At the HSE06 hybrid DFT level, triclinic SiGe3N4O2 (P1) (+1.5% biaxial strain in the (001) plane) shows a longest distance from N to its first shell of neighbours of 1.842 Å and a strain normal to the (001) plane of -0.868 %.
According to PET-OMAD-S (machine-learned potential), monoclinic Hf3Mn2Si4 (C2/m) (+2.25% biaxial strain in the (001) plane, other dimensions held) has an energy relative to the unstrained cell of 17.62 meV/atom and a mean in-plane stress, positive in tension of 7.953 GPa.
According to DFT (PBEsol), monoclinic copper(II) sulfide (CuS) (C2/c) has an elastic Debye temperature of 275.6 K.
Experimentally, Ge (diamond, Fd-3m) has a bulk modulus of 75 GPa (single crystal, adiabatic). At the PET-OMat-S (machine-learned potential) level, 4H-Ge (P63/mmc) shows a bulk modulus of 54 GPa.
Experiment gives TiC (Fm-3m) a volume of 10.13 Å³/atom (diffraction). At the SCAN level, rock salt titanium carbide shows a volume of 10.1 Å³/atom.
According to r2SCAN meta-GGA, monoclinic MnHf2S4 (C2/m) has a density of states within about 0.2 eV of the Fermi level of 0.317 states/eV per atom, a spin polarisation near the Fermi level of 2.10 % and a largest spin moment on one atom of 4.100 μB.
At the DFT (PBEsol) level, Na5NpO6 (C2/m) (+2.25% biaxial strain in the (100) plane) (remark: without LO-TO splitting) shows a highest zone-center phonon frequency of 668 cm-1.
At the GFN1-xTB (tight binding) level, hexagonal Ti3N (P6_322) (remark: without LO-TO splitting) shows a highest zone-center phonon frequency of 348 cm-1.
At the optPBE-vdW level, trigonal Co2Fe7 (P-3m1) (+1% biaxial strain in the (0001) plane) shows a net magnetic moment of 2.34 μB/atom.
According to PET-MAD-S 1.6 (machine-learned potential), trigonal MgTi3Zr3Hf (P3m1) has a volume of 20.9 Å³/atom.
At the PBEsol+DMFT level, Pb4MnSe2Te3 (I4mm) (+2.4% biaxial strain in the (001) plane) (remark: not the ground state) shows a largest lasting moment of a d shell in the paramagnet of 4.860 μB and a largest instantaneous moment of a d shell of 4.875 μB.
As measured, Cu3Al (phase not stated) has a formation enthalpy of -16.8 kcal/mol (298 K). According to LAK, Cu3Al (P63/mmc) (remark: doubtful: it includes the strain energy of another functional's geometry) has a formation energy of -0.16 eV/atom.